Calculated properties

MgZn4SSe4 [R3m] (at 1.5 GPa) was studied in r2SCAN, where its lattice constant a equals 3.970 Å, its lattice constant c equals 48.87 Å, its density equals 4.733 g/cm³, its mean distance to the nearest neighbour equals 2.411 Å, its shortest distance from Zn to its first shell of neighbours equals 2.316 Å and its longest distance from Zn to its first shell of neighbours equals 2.441 Å.
CsPdBr3 [C2/m] was studied in PBEsol, where its energy of formation equals -1.06 eV/atom.
Sc2S2Te [Immm] was studied in LAK, where its calculated smallest direct gap equals 1.753 eV.
Within HISS, Mg3Hf4Zr2 [P-1] is found to have a calculated band gap of 0.00 eV.
Ag3PS4 [P-43m] was studied in PBEsol, where its calculated band gap equals 0.00 eV. Experimentally, Ag3PS4 (Pmn21) has an optical gap of 2.43 eV (at room temperature, by diffuse reflectance).
Within WC, CsNbCl6 [R-3m] is found to have a volume of 33.4 Å³/atom.
InAl3Sb2P2 [P3m1] (uniaxial ε_[1-100] = +1.5%, ε_⊥ = 0) was studied in r2SCAN, where its lowest optical phonon at the zone centre (negative if imaginary) equals 42.79 cm⁻¹.
Bi2O2Se [I4/mmm] (at 7.5 GPa) was studied in r2SCAN, where its volume equals 17.3 Å³/atom. Measurements on Bi2O2Se (I4/mmm) at ambient pressure find a volume of 18.49 Å³/atom (diffraction).
Nb2P3 [P-6m2] was studied in mBEEF, where its energy of formation equals -0.68 eV/atom.
BaSrBiAsO6 [R3] was studied in PET-OMat-S (machine-learned potential), where its lowest optical phonon at the zone centre (negative if imaginary) equals 55.70 cm⁻¹.
Within r2SCAN, rhombohedral BaTiO3 [R3m] (remark: without LO-TO splitting) is found to have a top optical phonon of 542 cm-1. In the lab, it shows a highest zone-centre phonon of 522 cm⁻¹ (single crystal, Raman scattering).
ordered Al0.5In0.5N [P-4m2] (uniaxial ε_[100] = +3%, ε_⊥ = 0) was studied in SOGGA11 (remark: doubtful), where its mean electronic relative permittivity equals 6.316 and its long-wavelength refractive index (mean over directions) equals 2.513.
Within rMS-RPBEl, RbBaSrO6Br [R3m] (remark: doubtful: it includes the strain energy of another functional's geometry) is found to have an energy of formation of -1.08 eV/atom.
ordered Sn0.5Ge0.5 [Pmm2] was studied in r2SCAN, where its density of states within about 0.2 eV of the Fermi level equals 0.049 states/eV per atom.
AlGa2P2Sb [Cm] was studied in PBEsol (remark: doubtful), where its static permittivity equals 13.8.
Within r2SCAN, Na2LaBiTeS3 [Pm] is found to have a volume of 27.0 Å³/atom.
Within evGW@r²SCAN, C40 CrSi2 is found to have a calculated band gap of 0.54 eV. As measured, it has a band gap of 0.35 eV (C40, single crystal).
Ta2WTiC4 [Cmmm] was studied in optB88-vdW, where its calculated band gap equals 0.00 eV.
Hf2RuCu [Fm-3m] (+1.6% uniaxial deformation along [110]) was studied in r2SCAN, where its lowest optical phonon at the zone centre (negative if imaginary) equals 108.5 cm⁻¹.
CaAgMgSi2 [I-4m2] (constrained to the CaAgZnSi2 lattice) was studied in r2SCAN, where its lowest optical phonon at the zone centre (negative if imaginary) equals 122.1 cm⁻¹.
Within LDA, Sr5CaSn2O2 [I4/mmm] is found to have a bulk modulus of 56 GPa.
TiNiB4 [Cmmm] was studied in PBEsol, where its lowest optical phonon at the zone centre (negative if imaginary) equals 86.37 cm⁻¹, its electron-phonon coupling constant λ equals 0.397 and its electrons' mean free path at 300 K equals 5.220 nm.
wurtzite-derived Mg2SbN3 [Cmc21] was studied in M08-SO, where its calculated smallest direct gap equals 5.040 eV.
Pb3SnO6 [R-3] (+1% uniaxial deformation along [11-20]) was studied in LDA, where its energy relative to the unstrained cell equals 0.636 meV/atom and its uniaxial stress, positive in tension equals 1.475 GPa.